formula  space group  case  expt.  functional  remark  volume [A^3/atom]
T2-Al<sub>2</sub>MgC<sub>2</sub>  -  -  volume = 11.49 Å³/atom (298 K, diffraction)  PBEsol  -  11.4
InPO2  R-3m  -  -  SevenNet-l3i5 (machine-learned potential)  doubtful: it relaxed to a cell whose proportions differ from the given one's by over 8%  15.5
Pt<sub>4</sub>Se<sub>3</sub>S  I-42m, #121  -  -  r2SCAN  -  20.9
Zn<sub>2</sub>SrP<sub>2</sub>  I4/mmm, #139  -  -  HSE03  -  20.3
ZnCuPt<sub>2</sub>  P4/mmm, #123  -  -  TPSS  -  13.9
PtBa<sub>3</sub>O<sub>4</sub>  I4/mmm, #139  -  -  MACE-MPA-0 (machine-learned potential)  -  19.1
Sc<sub>5</sub>YN<sub>4</sub>  C2/m, #12  -  -  r2SCAN  -  14.9
Zn<sub>4</sub>AgIrSi<sub>2</sub>  P-6m2, #187  -  -  mBEEF  -  15.2
VTiCN  P4mm, #99  -  -  HSEsol+SOC  -  8.9
AgF<sub>2</sub>  P2<sub>1</sub>/c, #14  ε<sub>biax</sub> = +0.5% in the (001) plane  unstrained AgF2 (Pbca): volume = 13.59 Å³/atom (diffraction)  PET-OMat-S (machine-learned potential)  -  16.0
Zn<sub>2</sub>TaHf  P4/mmm, #123  -  -  OFR2  -  16.4
Ga<sub>3</sub>InAs<sub>4</sub>  Pmm2, #25  -  -  HSE06  -  24.2
HfIr2Ga  Fmmm  -  -  PBEsol  -  15.4
ZnLuMg  P-62m, #189  -  -  PET-OMat-S (machine-learned potential)  -  21.6
PdPtHf<sub>4</sub>  P4/mmm, #123  -  -  PBEsol  -  18.8
rock-salt InP  Fm-3m  -0.75% uniaxial strain along [111]  unstrained InP (F-43m): volume = 25.41 Å³/atom (diffraction)  PBEsol  -  20.3
MgCd3Te4  Amm2  -  -  PBEsol  -  34.0
Ti<sub>3</sub>S  R-3c, #167  -  -  r2SCAN  -  17.0
CsRb2KH4  P4/mmm  -  -  PBEsol+D3(BJ)  -  24.7
MoWSi<sub>2</sub>  Imm2, #44  -  -  HISS  -  14.4
NbRb<sub>2</sub>Cl<sub>6</sub>  Fm-3m, #225  -  -  MACE-MPA-0 (machine-learned potential)  -  30.8
TaSi<sub>2</sub>  Cmcm, #63  -  TaSi2 (P6422): volume = 14.47 Å³/atom (diffraction)  r2SCAN  -  14.9
Ca6SnS8  Fm-3m  -  -  r2SCAN  -  24.3
PdMoV<sub>2</sub>  P4/nmm, #129  -  -  r2SCAN  -  14.3